Calculated properties

LAK gives WMo7N8 in P3m1 a density of states within about 0.4 eV of the Fermi level of 0.372 states/eV per atom.
GFN1-xTB (tight binding) predicts that TaMo₃S₈ in P6̄m2, #187 ((0001) biaxial strain, ε = -1.5%) (remark: doubtful: it relaxed to a cell whose proportions differ from the given one's by over 8%) has a density of states within about 0.4 eV of the Fermi level of 0.211 states/eV per atom, an energy relative to the unstrained cell of 4.717 meV/atom and a mean in-plane stress, positive in tension of -3.013 GPa.
DFT-LDA gives CdCuO₂ in P3m1, #156 a density of states within about 0.4 eV of the Fermi level of 0.514 states/eV per atom and a largest spin moment on one atom of 0.002 μB.
r2SCAN+rVV10 gives ordered As₂Se₀.₅S₀.₅ in P3̄m1, #164 a density of states within about 0.4 eV of the Fermi level of 0.369 states/eV per atom.
DFT (PBEsol) predicts that MoNb₂N₃ in P4/mmm, #123 has a density of states within about 0.4 eV of the Fermi level of 0.534 states/eV per atom.
DFT (PBEsol) gives W₄Mo₃N₇ in P6̄m2, #187 ((112̄0) biaxial strain, ε = -2.4%) a density of states within about 0.4 eV of the Fermi level of 0.517 states/eV per atom, an energy relative to the unstrained cell of 30.61 meV/atom and a mean in-plane stress, positive in tension of -20.67 GPa.
DFT-LDA predicts that Ta₂NbPS₁₀ in Pmm2, #25 (external pressure of 1.5 GPa) (remark: doubtful: the cells may differ in a second way, such as a distortion that only some of them made, so their differences needn't come from the stated change) has a density of states within about 0.4 eV of the Fermi level of 0.404 states/eV per atom.
rVV10+U gives TiV₂NbO₈ in Pm, #6 a density of states within about 0.4 eV of the Fermi level of 0.216 states/eV per atom, a spin polarisation near the Fermi level of 69.16 % and a largest spin moment on one atom of 1.464 μB.
DFT (PBE) predicts that Ca₂V₂O₅ in Pbam, #55 (uniaxial [100] strain of -2.4%) (remark: not the ground state) has a density of states within about 0.4 eV of the Fermi level of 0.515 states/eV per atom, a spin polarisation near the Fermi level of 56.89 %, a largest spin moment on one atom of 1.519 μB, an energy relative to the unstrained cell of 2.755 meV/atom and a uniaxial stress, positive in tension of -2.897 GPa.
DFT-LDA gives NiMn₂Se₄ in Fd3̄m, #227 (uniaxial [001] strain of +1.5%) (remark: doubtful) a density of states within about 0.4 eV of the Fermi level of 0.624 states/eV per atom, a spin polarisation near the Fermi level of 13.30 % and a largest spin moment on one atom of 3.312 μB.
Experiment gives LaCo2P2 (tetragonal ThCr2Si2-type, I4/mmm) an ordered moment of 0.44 μB (for Co, neutron powder diffraction). DFT (PBEsol) predicts that ThCr2Si2-type LaCo₂P₂ (spins antiparallel between neighbouring (100) planes) has a density of states within about 0.4 eV of the Fermi level of 0.799 states/eV per atom, a largest spin moment on one atom of 0.000 μB and an energy relative to the ferromagnetic start of 3.03 meV per Co atom.
rev-vdW-DF2 predicts that Hf₂Si₄C₅ in R3̄m, #166 has a density of states within about 0.4 eV of the Fermi level of 0.195 states/eV per atom.
WC predicts that TiNbSi₄ in P2₁/m, #11 (fixed TiVSi₄ cell) has a density of states within about 0.4 eV of the Fermi level of 0.390 states/eV per atom.
DFT (PBEsol) gives CuRh2N2Cl2 in R3m (+2.25% biaxial strain in the (11-20) plane, other dimensions held) a density of states within about 0.4 eV of the Fermi level of 0.452 states/eV per atom, an energy relative to the unstrained cell of 11.32 meV/atom and a mean in-plane stress, positive in tension of 5.548 GPa.
DFT (r2SCAN) predicts that MgSc in R3̄m, #166 has a density of states within about 0.4 eV of the Fermi level of 0.922 states/eV per atom.
DFT-LDA predicts that TaNbW2As8 in Cm has a density of states within about 0.4 eV of the Fermi level of 0.345 states/eV per atom.
DFT (r2SCAN) predicts that SnSi₂ in P3m1, #156 has a density of states within about 0.4 eV of the Fermi level of 0.071 states/eV per atom.
PW91 predicts that W₂Ti₂C₃Si in P3̄m1, #164 has a density of states within about 0.4 eV of the Fermi level of 0.397 states/eV per atom.
vdW-DF2 gives CoNi3Si8 in Pmmm (-0.75% biaxial strain in the (001) plane) a density of states within about 0.4 eV of the Fermi level of 0.187 states/eV per atom.
vdW-DF gives V3ReS6Se2 in P3m1 (on the lattice of Mo3ReS6Se2) a density of states within about 0.4 eV of the Fermi level of 0.534 states/eV per atom, a spin polarisation near the Fermi level of -16.88 % and a largest spin moment on one atom of 0.868 μB.
PBE+D3(BJ) gives ordered NbReSe₃.₅Te₀.₅ in Pm, #6 (biaxially strained by +3% in the (001) plane, cell otherwise fixed) a density of states within about 0.4 eV of the Fermi level of 0.595 states/eV per atom, an energy relative to the unstrained cell of 21.23 meV/atom and a mean in-plane stress, positive in tension of 5.148 GPa.
AM05 predicts that Hf₃WSi₂ in C2, #5 has a density of states within about 0.4 eV of the Fermi level of 0.542 states/eV per atom.
DFT (r2SCAN) gives LiFeNbO4 in Imma a density of states within about 0.4 eV of the Fermi level of 0.234 states/eV per atom, a spin polarisation near the Fermi level of -86.54 % and a largest spin moment on one atom of 3.739 μB.
DFT (PBE) predicts that NbReP in Pnma, #62 has a density of states within about 0.4 eV of the Fermi level of 0.712 states/eV per atom.
revTPSS gives Pb₃HfSn₂S₉ in Cmmm, #65 (remark: doubtful) a density of states within about 0.4 eV of the Fermi level of 0.233 states/eV per atom.
PBE+D3(BJ) gives GaScBAs₃ in P6₃mc, #186 (fixed GaAlBAs₃ cell) a density of states within about 0.4 eV of the Fermi level of 0.480 states/eV per atom.
DFT (r2SCAN) gives ordered Zr₀.₇₅Ti₀.₂₅N in P4/mmm, #123 a density of states within about 0.4 eV of the Fermi level of 0.374 states/eV per atom.
DFT (r2SCAN) predicts that WRu₃O₈ in P2/m, #10 (remark: doubtful: the average over energy may be far from the value at the Fermi level itself, and can even change the other way) has a density of states within about 0.4 eV of the Fermi level of 0.534 states/eV per atom.
DFT (PBE) predicts that TiMoN₂ in P3̄m1, #164 has a density of states within about 0.4 eV of the Fermi level of 0.499 states/eV per atom, a spin polarisation near the Fermi level of -1.47 %, a largest spin moment on one atom of 0.286 μB and an energy relative to the P63/mmc order of 6.066 meV/atom.
DFT (PBEsol) predicts that TaV₂C₃ in P6̄m2, #187 (fixed TaNb₂C₃ cell) has a density of states within about 0.4 eV of the Fermi level of 0.655 states/eV per atom.
DFT-LDA gives RhPtPb₄ in Cmme, #67 (remark: doubtful) a density of states within about 0.4 eV of the Fermi level of 0.529 states/eV per atom.
DFT (PBEsol) gives CaMg₉Co₂ in P6/mmm, #191 (uniaxially strained by +1.6% along [11̄00], zero transverse strain) a density of states within about 0.4 eV of the Fermi level of 0.724 states/eV per atom, an energy relative to the unstrained cell of 1.005 meV/atom and a uniaxial stress, positive in tension of 0.900 GPa.